With HISS, we obtain for alpha-calcium silicon nitride (based on the r2SCAN crystal structure) a calculated energy band gap of 5.5 eV. Experimentally, it has an optical gap of 4.16 eV (orthorhombic, powder, diffuse reflection spectrum).
With r²SCAN+D3, we obtain for pyrite-type manganese ditelluride (No. 205) (remark: D3 may have made this false) a calculated energy band gap of 0.0 eV.
With vdW-DF2, we obtain for monoclinic GaBr3 (gallium bromide) (No. 14) a calculated energy band gap of 2.4 eV.
Calculations on cotunnite-type calcium dihydride (No. 62) with vdW-DF2 yield a calculated energy band gap of 3.5 eV.
With revTPSS, we obtain for NaCl-type baria a calculated energy band gap of 2.0 eV. Measurements on it find a band gap of 4.2 eV (single crystal).
Calculations on periclase (magnesium monoxide) with r²SCANh yield a calculated energy band gap of 6.6 eV. Measurements on it find a band gap of 7.8 eV (rock-salt, approximate).
With B3LYP, we obtain for orthorhombic erbium ferrite (remark: 4f levels left out) a calculated energy band gap of 3.5 eV. Measurements on ErFeO3 (Pnma) find a band gap of 2.1 eV (nanostructure).
With PBE0, we obtain for zircon-type neodymium orthovanadate (based on the r2SCAN crystal structure) (remark: 4f levels left out) a calculated energy band gap of 5.3 eV. In the lab, it shows an optical gap of 3.72 eV (zircon, single crystal, 298 K, direct, from Urbach-edge fit, optical absorption).
With HSE06+D3, we obtain for monoclinic K2CuGa3Se6 (No. 15) a calculated energy band gap of 2.5 eV.
With HSE06 with spin-orbit coupling, we obtain for calomel (mercury monochloride) (structure relaxed with r2SCAN+rVV10) a calculated energy band gap of 3.3 eV. As measured, it has a band gap of 3.5 eV.
Calculations on orpiment (arsenious sulfide) (No. 14) with HSE06 yield a calculated energy band gap of 3.1 eV. In the lab, it shows a band gap of 2.7 eV (monoclinic alpha (orpiment), optical absorption).
With HSE06, we obtain for demicheleite-(Br) (bismuth thiobromide) (structure relaxed with r2SCAN+rVV10) a calculated energy band gap of 2.7 eV. When BiSBr (Pnma) is measured, the optical gap is 1.96 eV (optical absorption).
With AM05, we obtain for Zn2Mo3O8 (P63mc) a calculated energy band gap of 1.7 eV. Measurements on it find a band gap of 1.75 eV (polar hexagonal A2Mo3O8 (kamiokite type), single crystal, optical transmittance).
With an optimally tuned hybrid with spin-orbit coupling, we obtain for monoclinic Pb2NbO2(SeO3)2Cl (No. 4) (based on the r2SCAN crystal structure) a calculated energy band gap of 4.1 eV. When Pb2NbO2(SeO3)2Cl (monoclinic) is measured, the band gap is 3.67 eV.
With LDA, we obtain for Li2ZnGe (F-43m) a calculated energy band gap of 0.1 eV.
With HISS, we obtain for NaCl-type thulium(II) telluride (4f states included as valence states, at the r2SCAN+U-optimized geometry) a calculated energy band gap of 1.2 eV. Experiment gives it a band gap of 0.35 eV.
With G0W0@r²SCAN, plus r²SCAN's shift by spin-orbit coupling, we obtain for orthorhombic Cs2Sb (No. 62) (structure relaxed with r2SCAN+rVV10) a calculated energy band gap of 1.1 eV.
With HSE06+D3, we obtain for hexagonal terbium indate (No. 185) (remark: 4f levels left out) a calculated energy band gap of 3.6 eV.
With r²SCANh, we obtain for Pb2(VO)3(SeO3)5 (Pnma) a calculated energy band gap of 3.2 eV. In experiments on Pb2(VO)3(SeO3)5 (orthorhombic), the band gap is 3.14 eV.
Calculations on orthorhombic NaBaP3O9 (No. 19) (based on the r2SCAN crystal structure) with PBE0 yield a calculated energy band gap of 8.2 eV.
With DD-RSH-CAM with spin-orbit coupling, we obtain for 1T-zirconium(IV) selenide (structure relaxed with r2SCAN+rVV10) a calculated energy band gap of 0.8 eV. Experimentally, ZrSe2 (P-3m1) has a band gap of 1.2 eV (1T).
With r²SCAN+rVV10, we obtain for cubic YbB6 (ytterbium hexaboride) (No. 221) a calculated energy band gap of 0.0 eV. Measurements on it find a band gap of 0.3 eV (approximate, B 2p to Yb 5d).
With HSE06, we obtain for orthorhombic SrGa2S4 (strontium gallium sulfide) (No. 70) (based on the r2SCAN crystal structure) a calculated energy band gap of 4.0 eV. As measured, it has a band gap of 4.4 eV (orthorhombic).
With G0W0@r²SCAN, we obtain for cubic caesium silver bismuth chloride (structure relaxed with r2SCAN+rVV10) a calculated energy band gap of 3.4 eV. Experimentally, it has a band gap of 2.77 eV (elpasolite (double perovskite), powder, indirect).
With vdW-DF2, we obtain for monoclinic nickel tungsten oxide a calculated energy band gap of 1.3 eV. In the lab, it shows a band gap of 2.97 eV (wolframite).
Calculations on cubic perovskite barium zirconium oxide with vdW-DF3-opt2 yield a calculated energy band gap of 3.2 eV. Measurements on it find a band gap of 5.0 eV (perovskite, powder, optical spectroscopy).
With r²SCAN+U, we obtain for orthorhombic Ba2YCu4O8 (Y-124) (No. 65) a calculated energy band gap of 0.0 eV.
With HSE06, corrected for spin-orbit coupling, we obtain for orthorhombic CsErZnTe3 (No. 63) (remark: 4f levels left out) a calculated energy band gap of 1.9 eV. As measured, it has a band gap of 2.12 eV (approximate value).
With HSE06, corrected for spin-orbit coupling, we obtain for γ-copper monoiodide a calculated energy band gap of 2.4 eV. Measurements on CuI (F-43m) find a band gap of 3.0 eV (approximate).
With G0W0@r²SCAN, plus r²SCAN's shift by spin-orbit coupling, we obtain for wolframite indium orthotantalate (No. 13) (based on the r2SCAN crystal structure) a calculated energy band gap of 5.7 eV.
Calculations on tetragonal Tl2TeBr6 (No. 128) with revTPSS yield a calculated energy band gap of 2.2 eV. Measurements on it find an optical gap of 2.06 eV (optical).
Calculations on monoclinic SrCrO4 (strontium chromate(VI)) (No. 14) with r²SCAN+D4 yield a calculated energy band gap of 3.1 eV. In experiments on it, the band gap is 2.44 eV.